Task: estimate the DFT (PBEsol) result for Sn5C4Ge (space group R3m) (at 15 GPa).
Answer: mean atomic volume 16.0 Å^3/atom

Q: What does PET-OMat-S (machine-learned potential) give for CoPtNi2 (space group Cmmm) (remark: without LO-TO splitting)?
A: The maximum zone-center phonon frequency (no LO-TO splitting) is 267 cm^-1.

Q: What does DFT (PBEsol) give for Zr₃Al (space group Pm3̄n) (in the unit cell of Nb₃Al)?
A: The average nearest-neighbour interatomic distance is 2.648 Å and the average distance from the Zr site to its 14 nearest neighbors is 2.989 Å.

Q: What does DFT (PBEsol) give for Pt₃Zn₃Sn₂ (space group Pmm2) (+2% biaxial strain parallel to (010))?
A: The a-axis length is 4.169 Å, the lattice constant b is 5.602 Å, the c-axis length is 5.859 Å, the density is 12.37 g/cm³, the average nearest-neighbour interatomic distance is 2.641 Å and the shortest Sn–neighbor distance in the first coordination shell is 2.801 Å.

Q: What does GFN1-xTB (tight binding) give for GeSi₃ (space group P4̄m2) (-4.5% biaxial strain parallel to (001))?
A: The theoretical VBM–CBM gap is 0.00 eV.

Q: What does DFT (PBEsol) give for WReO6 (space group P4/mmm)?
A: The electronic DOS in a window of about ±0.4 eV centered on the Fermi energy is 0.164 states/eV per atom.

Task: estimate the DFT (PBEsol) result for Sc₃InN₄ (space group Cmmm).
Answer: theoretical minimum direct energy gap 0.680 eV

Q: What does DFT (PBEsol) give for ZnTlGaO4 (space group R3m) (at 1.5 GPa)?
A: The electron band mass is 0.13 m₀.

Task: estimate the DFT (PBEsol) result for Zn₃As₂ (space group Pn3̄m) (at p = 6 GPa).
Answer: mean atomic volume 18.5 Å^3/atom
As measured, Zn3As2 (Pn-3m) at ambient pressure has a volume of 19.61 Å³/atom (diffraction).

Task: estimate the DFT-LDA result for Ni₈GeSi₇ (space group Cm).
Answer: electronic DOS in a window of about ±0.4 eV centered on the Fermi energy 0.280 states/eV per atom

Q: What does SevenNet-0 (machine-learned potential) give for ScAlN₂ (space group Fd3̄m)?
A: The ΔEf is -1.54 eV atom⁻¹.

Q: What does rev-vdW-DF2 give for MnCl2 (space group C2/m) (-2% biaxial strain in the (001) plane) (remark: doubtful)?
A: The directional harmonic mean hole mass ⟨1/mh*⟩⁻¹ is 1.688 m₀.

Q: What does DFT (PBEsol) give for In₂AsSb (space group P4̄m2)?
A: The lowest ω_opt(Γ) (< 0 if imaginary) is 41.51 cm^-1.

Task: estimate the RPBE result for CuIn₄ (space group C2/m) (at p = 3 GPa).
Answer: electronic DOS in a window of about ±0.2 eV centered on the Fermi energy 0.418 states/eV per atom

Q: What does GFN1-xTB (tight binding) give for α-Ga2O3 (space group R-3c) (-0.5% biaxial strain in the (0001) plane)?
A: The strain energy per atom is 0.481 meV/atom and the mean in-plane stress (negative in compression) is -1.500 GPa.

Q: What does DFT (PBEsol) give for ScAlO₃ (space group R32) (uniaxial [0001] strain of -1%) (remark: doubtful)?
A: The directional harmonic mean hole mass ⟨1/mh*⟩⁻¹ is 1.148 m₀.

Task: estimate the BLYP result for stishovite (SiO2) (space group P42/mnm).
Answer: VRH shear modulus G 186.7 GPa, E_VRH 447.4 GPa, elastic stiffness coefficient c11 349.7 GPa, elastic stiffness coefficient c12 153.7 GPa and elastic stiffness coefficient c13 164.0 GPa
In the lab, it shows a shear modulus of 220.3 GPa (stishovite), a Young's modulus of 531 GPa (ultrasonic sound velocities), a C11 of 453 GPa (stishovite (rutile structure), 298 K), a C12 of 211 GPa (stishovite (rutile structure), 298 K) and a C13 of 203 GPa (stishovite (rutile structure), 298 K).

Q: What does rVV10 give for Sn₃Si (space group P3m1)?
A: The electronic DOS in a window of about ±0.2 eV centered on the Fermi energy is 0.123 states/eV per atom.

Q: What does PET-OMAD-S (machine-learned potential) give for MoH (space group P42/mmc)?
A: The lowest ω_opt(Γ) (< 0 if imaginary) is 44.65 cm^-1.

Task: estimate the DFT (PBE) result for Lu₃Cr₂Si₃ (space group Cmcm).
Answer: mean atomic volume 18.5 Å^3/atom

Q: What does DFT (PBE) give for CuInSe₂ (space group C2/m) (in the unit cell of CuInS₂)?
A: The average nearest-neighbour interatomic distance is 2.527 Å and the average distance from the Se site to its 6 nearest neighbors is 2.639 Å.

Task: estimate the rev-vdW-DF2 result for Pb₄SSe₃ (space group Pm) (at p = 2 GPa) (remark: doubtful).
Answer: electron band mass 0.17 m₀

Q: What does DFT (PBE) give for CdSc2S4 (space group I-4)?
A: The density is 2.849 g/cm³, the average nearest-neighbour interatomic distance is 2.471 Å, the a-axis length is 5.794 Å, the c-axis length is 11.48 Å and the average distance from the Sc site to its 4 nearest neighbors is 2.455 Å.

Q: What does RPBE give for Fe3Co2Cu7 (space group P-4m2) (at 8 GPa)?
A: The electronic DOS in a window of about ±0.4 eV centered on the Fermi energy is 0.863 states/eV per atom, the spin polarisation near the Fermi level is -62.49 % and the maximum spin magnetic moment on a single atom is 2.606 Bohr magnetons.